Simulation summary

- K4NiAu6Pb2 (R-3m, #166): DFT (PBE) maximum atom-resolved spin moment 0.000 μB
- LuIn2AlO6 (R3): DFT (r2SCAN) me* 0.31 m₀
- AlNb (P4/mmm, #123), using the AlMn cell parameters: PET-OMat-S (machine-learned potential) elastic constant C44 215.4 GPa, ν_VRH 0.356, speed of sound (longitudinal, polycrystalline) 8.090 km/s, transverse wave speed cT in a polycrystalline solid 3.826 km/s, Debye temperature ΘD from the average sound velocity 541.1 K
- PtPdAu6 (P4/mmm, #123), under biaxial strain of +1.2% in the (001) plane: MACE-MPA-0 (machine-learned potential) strain energy per atom 1.431 meV per atom, mean biaxial stress (tension positive) 1.052 GPa
- half-Heusler DyPtBi, ε_biax = +1% in the (001) plane, all other strains zero: AM05+U (remark: doubtful: the cells may be in different spin or electronic states, so their differences needn't come from the stated change) electronic density of states near the Fermi level (within about 0.2 eV) 0.107 states/eV per atom, electron spin polarization in an energy window around EF -34.22 %, maximum atom-resolved spin moment 4.967 μB
- La2RuAlO6 (P4/mmm): DFT (PBEsol) electronic density of states near the Fermi level (within about 0.2 eV) 0.339 states/eV per atom, electron spin polarization in an energy window around EF -10.43 %
- BaLaCo2O6 (P4/mmm, #123), AFM stacking of FM (001) layers: DFT (r2SCAN) (remark: doubtful) net magnetization 0.0 Bohr magnetons per atom [lab value: Ba0.5La0.5CoO3 (P4/mmm): saturation moment per atom 0.4 μB (5 K, SQUID magnetometry)]
- LiFeP (P4/nmm), +3% uniaxial strain along [110]: DFT (LDA) electronic density of states near the Fermi level (within about 0.2 eV) 0.499 states/eV per atom
- cubic lead titanate: DFT (r2SCAN) formation energy -2.6 eV atom⁻¹ [lab value: PbTiO3 (distorted CaTiO3 type, P4mm): formation enthalpy -286.5 kcal/mol (298 K)]
- ScInN2 (R-3m), -3% uniaxial strain along [0001]: DFT (PBE) average strain perpendicular to the loading direction 0.635 %
- W3Ta3Co7 (R3m, #160): DFT (PBE) (remark: doubtful: it includes the strain energy of another functional's geometry) formation energy -0.1 eV atom⁻¹
- Ba2P (R-3m): DFT (LDA) elastic constant C13 12.27 GPa, elastic constant C33 35.22 GPa, elastic constant C44 2.09 GPa, ν_VRH 0.397